First-principles data

PBEsol predicts that Ga₂Al₂Sb₃P (P3m1) (+3% (0001) biaxial strain) has a theoretical band gap of 0.00 eV. PET-OMAD-S (machine-learned potential) predicts that Mo₃Ag (P2/m) has a formation energy of 0.34 eV/atom. HSEsol predicts that Zn₄SnSiO₈ (F-43m) (applied [110]–[001] shear of +1.2%) has a theoretical band gap of 3.15 eV. GFN1-xTB (tight binding) predicts that Ge₃Si₅ (Cm) (+1.5% [100] uniaxial strain) has a volume of 23.0 Å³/atom. PBE0@PBE predicts that LuBiAl2O6 (Fm-3m) (at 3 GPa) has a theoretical smallest direct gap of 4.796 eV. PBEsol predicts that GeSi₂N₄ (P2₁/m) (-1% [010] uniaxial strain) has a theoretical band gap of 3.73 eV. PBEsol gives α-Sn (Fd-3m) a volume of 35.1 Å³/atom. As measured, it has a volume of 34.19 Å³/atom (diffraction). MACE-MPA-0 (machine-learned potential) predicts that MgNb2O6 (P-421m) (remark: without LO-TO splitting) has a highest zone-center phonon of 853 cm-1. Experimentally, MgNb2O6 (Pbcn) has a highest zone-centre phonon of 906.8 cm⁻¹ (powder, doped, Raman). PBEsol predicts that PbHg₅S₃Se₃ (Cm) has a volume of 28.1 Å³/atom. PBE gives InTaO3 (R32) a bulk modulus of 109 GPa. PBEsol gives half-Heusler TaFeSb (F-43m) (+0.5% biaxial strain in the (001) plane) (remark: doubtful) an electron effective mass of 0.33 m_e. PBEsol gives a two-dimensional crystal of WTe₂ (strained -1.6% along both in-plane axes) a density of states within about 0.2 eV of the Fermi level of 0.185 states/eV per atom, an energy relative to the unstrained cell of 8.573 meV/atom and a mean in-plane stress, positive in tension of -2.404 N/m.